DFT results

Formula & Space group & Method & Volume [Å³ per atom] & observed \\
\hline
Bi$_{3}$TeI$_{3}$F$_{4}$ & P3m1, #156 & r2SCAN+rVV10 & 28 & - \\
SrAl$_{3}$ & Cmcm, #63 & r²SCAN & 24 & - \\
caesium hydride & Pm-3m, #221 & r2SCAN+rVV10 & 27 & CsH (Fm-3m): volume = 32.40 Å³/atom (diffraction) \\
YbYI$_{5}$ & R3m, #160 & r2SCAN+rVV10 & 42 & - \\
Cu3NbO4 & C2/c & r²SCAN & 13 & - \\
InAlO$_{3}$ & C2/m, #12 & r2SCAN+rVV10 & 12 & - \\
ZrNiAg$_{2}$ & Pmmm, #47 & r²SCAN & 17 & - \\
La$_{2}$NiHfO$_{6}$ & P2$_{1}$/c, #14 & r2SCAN+U+rVV10 & 13 & - \\
Mg$_{4}$Co$_{4}$MnAl$_{4}$Ge$_{3}$O$_{24}$ & R-3, #148 & r²SCAN & 9 & - \\
CrCo$_{3}$Ga$_{8}$ & P4/mmm, #123 & r²SCAN & 15 & - \\
La2MgMoO6 & P21/c & r²SCAN & 13 & - \\
HfNi$_{3}$ & Pm-3m, #221 & r²SCAN & 13 & - \\
La2PdS5 & Pnma & r2SCAN+rVV10 & 22 & - \\
HfV2O5 & P21/c & r2SCAN+U+rVV10 & 11 & - \\
Mg3SbP & P4/nmm & r2SCAN+rVV10 & 23 & - \\
Rh2P & Fm-3m & GGA-PBEsol & 14 & volume = 13.90 Å³/atom (diffraction) \\